C1 N3 Nb3 Ti1 [No. 123], -1% biaxial strain in the (001) plane
functional: r²SCAN
calculated bandgap energy: 0.00 eV

Hf1 S4 V1, 2D form, on the lattice of HfVSe4
functional: PBE
near-Fermi-level density of states (DOS, window half-width ≈ 0.2 eV): 0.877 states/eV per atom
max. atomic spin moment ms: 0.004 μB
spin polarization near the Fermi level: 98.55 %

Rb2PbO3 [Cmcm], -0.8% uniaxial strain along [100]
functional: PBE+D3
calculated minimum vertical band gap: 1.144 eV

C1 Re2 Si1 Y1 [No. 63], +2.4% shear strain between [010] and [001]
functional: PBEsol
near-Fermi-level density of states (DOS, window half-width ≈ 0.2 eV): 0.420 states/eV per atom
strain energy: 2.388 meV per atom
stress in shear: 2.034 GPa

O6 Pb2 Ru1 Zr1 [No. 160], at 8 GPa
functional: revTPSS
remark: doubtful: it includes the strain energy of another functional's geometry
enthalpy difference with respect to the Fm-3m structure: -0.27 meV per atom

Mo2 S8 V1 W1 [No. 44], -1.2% biaxial strain in the (010) plane
functional: GFN1-xTB (tight binding)
remark: doubtful: it relaxed to a cell whose proportions differ from the given one's by over 8%
near-Fermi-level density of states (DOS, window half-width ≈ 0.4 eV): 0.386 states/eV per atom
strain energy: 2.470 meV per atom
mean biaxial stress (tension positive): -2.107 GPa

N8 Si5 Zr1 [No. 82]
functional: GFN1-xTB (tight binding)
elastic stiffness constant C33: 241.9 GPa
elastic stiffness constant C44: 74.93 GPa
Poisson's ratio from the Hill-averaged bulk and shear moduli: 0.361
polycrystalline longitudinal sound velocity: 8.598 km/s
polycrystalline shear wave velocity: 4.006 km/s
θD from elastic constants: 603.4 K

Cd4 S5 Sr1 [No. 166], at 6 GPa
functional: MACE-MPA-0 (machine-learned potential)
V/N: 20.5 Å3/atom

Si1 Sn1 [No. 156]
functional: LAK
calculated bandgap energy: 0.00 eV

Ba2 Br2 Cs1 P1 [No. 187]
functional: GW (G0W0 from LDA)
calculated bandgap energy: 2.08 eV

Cu3 Mg1 S2 Se2 [No. 156]
functional: PBE+D3(BJ)
near-Fermi-level density of states (DOS, window half-width ≈ 0.2 eV): 0.604 states/eV per atom

Pd1 Pt4 [No. 12], +1% biaxial strain in the (001) plane
functional: r²SCAN
near-Fermi-level density of states (DOS, window half-width ≈ 0.2 eV): 1.713 states/eV per atom

Mg2 O6 Sn1 Ti1 [No. 146], -1.2% biaxial strain in the (10-10) plane
functional: LDA+U
hole effective mass (harmonic mean over directions): 1.803 m₀

Hg2 S6 Te1 Zn5 [No. 160], +1% biaxial strain in the (0001) plane
functional: PBEsol
out-of-plane strain normal to (0001): -0.756 %

Pt2 Si4 Ti1 Zr1 [No. 6], +1.5% biaxial strain in the (010) plane, other dimensions held
functional: PBE
near-Fermi-level density of states (DOS, window half-width ≈ 0.2 eV): 0.368 states/eV per atom
strain energy: 6.311 meV per atom
mean biaxial stress (tension positive): 4.510 GPa

molybdenum(VI) oxide [No. 63], +3% biaxial strain in the (010) plane, other dimensions held
functional: rev-vdW-DF2
average distance from each atom to its closest neighbor: 1.824 Å
shortest center-to-vertex distance in the Mo coordination polyhedron: 1.678 Å
longest Mo bond length in the first coordination shell: 1.678 Å

Mg2CdZnO4 [P3m1], +3.6% biaxial strain in the (11-20) plane
functional: LDA
calculated minimum vertical band gap: 0.647 eV

AlB2-type scandium diboride, -0.5% uniaxial strain along [1-100]
functional: MACE-MPA-0 (machine-learned potential)
lowest zone-center optical phonon frequency (negative if imaginary): 373.8 cm⁻¹

1T-Sc2CCl2
functional: HSEsol
calculated bandgap energy: 1.60 eV

Hf1 S3 Ta1 Te1 [No. 156], at 0.5 GPa
functional: r2SCAN+rVV10
near-Fermi-level density of states (DOS, window half-width ≈ 0.2 eV): 0.499 states/eV per atom

Hf1 O6 Pb2 Sn1 [No. 12]
functional: LDA
V/N: 13.2 Å3/atom

HfZrSi2O8 [Amm2], at 6 GPa
functional: GW (G0W0 from PBE)
calculated minimum vertical band gap: 4.462 eV

defect chalcopyrite CdIn2Te4 [I-4]
functional: LDA
V/N: 32.9 Å3/atom
lab value: volume 34.10 Å³/atom (diffraction)

Hf4 N5 Nb1 [No. 139]
functional: PBEsol
unit-cell parameter a: 3.160 Å
cell parameter along the c axis: 22.44 Å
density: 13.00 g/cm³
average distance from each atom to its closest neighbor: 2.219 Å

Ag1 B2 Co1 Er1 [No. 119]
functional: PBEsol
near-Fermi-level density of states (DOS, window half-width ≈ 0.2 eV): 2.202 states/eV per atom
spin polarization near the Fermi level: -65.18 %
max. atomic spin moment ms: 2.605 μB

InTaO4 [Cmmm], +1% biaxial strain in the (100) plane
functional: PBE
V/N: 13.0 Å3/atom
lab value: unstrained InTaO4 (P2/c): volume 11.98 Å³/atom (diffraction)

InAlP2 [R3m], +2% biaxial strain in the (0001) plane
functional: PBE
out-of-plane strain normal to (0001): -1.025 %

fluorite-type cobalt disilicide [No. 225], -3% biaxial strain in the (001) plane
functional: GFN1-xTB (tight binding)
remark: without LO-TO splitting
highest Γ-point phonon frequency: 358 cm⁻¹

Si4 Ti3 V1 [No. 47]
functional: PBEsol
enthalpy of formation: -0.55 eV/atom

Ga2 S1 Se1 [No. 187], -1.5% biaxial strain in the (0001) plane, other dimensions held
functional: r²SCAN
calculated bandgap energy: 1.63 eV

neodymium sesquisulfide [No. 164]
functional: SevenNet-0 (machine-learned potential)
enthalpy of formation: -2.00 eV/atom
lab value: Nd2S3 (phase not stated): formation enthalpy -284 kcal/mol (298 K)

Ag6 Ir1 Rh1 [No. 187]
functional: r2SCAN+SOC
calculated bandgap energy: 0.00 eV